With DFT-r2SCAN, we obtain for CaAl2P2Te (R3m) a modulus of rigidity (G) of 37 GPa and an elastic modulus of 93 GPa.
With r²SCAN+U, we obtain for FeTiB2O6 (P1) a formation enthalpy of -2.58 eV per atom.
With r²SCAN+DMFT at 600 K with a fixed double counting, paramagnetic, we obtain for Cr3S4-type Co3Se4 (double counting: fixed, bands: r2scan, kelvin: 600) a DMFT bandgap Eg in the PM phase of 0.0 eV, a ratio of the DMFT effective mass to the band mass of 1.40, a DMFT-calculated electronic heat capacity coefficient per f.u. of 9.1 mJ/(mol K²), a maximum persistent local moment μ_loc (one Cartesian component, paramagnetic DMFT) of 0.25 μ_B and a maximum instantaneous local moment along a single axis (DMFT) of 1.36 μ_B.
Calculations on a (010) slab of MnP-type IrSi (Pnma) with DFT-r2SCAN yield a work function of 4.93 eV. When IrSi (Pnma) is measured, the work function is 5.08 eV (photoemission in UHV).
With r²SCAN+U, we obtain for VLiO2 (I41/amd) a modulus of rigidity (G) of 115 GPa and an elastic modulus of 277 GPa.
With DFT-r2SCAN, we obtain for Co2MgY (P2/m) a calculated E_gap of 0.00 eV.
Calculations on a (01-12) slab of AlGaMn6Nb2Hf2 (P3m1) with DFT-r2SCAN yield a surface energy of 2.29 J/m².
With DFT-r2SCAN, we obtain for Ba5B29O4 (C2) a volume per atom of 10.8 Å³ per atom.
Calculations on GaFe3Mn2 (P-3m1) with DFT-r2SCAN yield a modulus of rigidity (G) of 63 GPa and an elastic modulus of 161 GPa.
With r²SCAN+rVV10, we obtain for Mn2VS3 (P63/mcm) a magnetization M of 0.00 Bohr magnetons per atom.
With DFT-r2SCAN, we obtain for Sc2PdBaO6 (P312) a mass density of 4.53 g/cm^3 and a crystal binding energy relative to isolated atoms of 5.75 eV per atom.
With DD-RSH-CAM with spin-orbit coupling, we obtain for LaF3 (Fm-3m) a calculated DD-RSH-CAM minimum direct gap minus fundamental gap of 0.00 eV.
With r²SCAN+U linear response, Monte Carlo, we obtain for OsFeO4 (P21212) (transition: Néel) a Néel point calculated by the linear-response method of 751 K.
With DFT-r2SCAN, we obtain for GaFe2La5 (I4/mcm) a formation enthalpy of -0.07 eV per atom.
Calculations on SnIn2ZnO6 (Pcca) with r²SCAN+rVV10 yield a formation enthalpy of -1.85 eV per atom.
Calculations on Ga2Be4Ge3SiN10 (P2) with r²SCANh yield a formation enthalpy of -0.84 eV per atom.
Calculations on Sr2MgO6S (P-1) with DFT-r2SCAN yield a magnetization M of 0.00 Bohr magnetons per atom.
With DFT-r2SCAN, we obtain for Nb3Zn (Pm-3n) a formation enthalpy of -0.02 eV per atom.
With DFT-r2SCAN, we obtain for RhCoGe (Pnma) a formation enthalpy of -0.24 eV per atom.
Calculations on AuCrMg2 (P21/m) with DFT-r2SCAN yield a volume per atom of 17.6 Å³ per atom.
With DFT-r2SCAN, we obtain for IrCaBaRaO6 (F-43m) a μ_0M_s of 0.00 T.
With r²SCAN+U, we obtain for CuMnGeO4 (Pnma) a mass density of 5.21 g/cm^3 and a ΔE vs. competing phases of 74 meV atom⁻¹.
Calculations on AlPtZrLi (F-43m) with DFT-r2SCAN yield a mass density of 8.38 g/cm^3, a ΔE vs. competing phases of -109 meV atom⁻¹ and a crystal binding energy relative to isolated atoms of 5.09 eV per atom.
Calculations on MnO2 (I41/amd) with r²SCAN+U yield a modulus of rigidity (G) of 100 GPa and an elastic modulus of 255 GPa.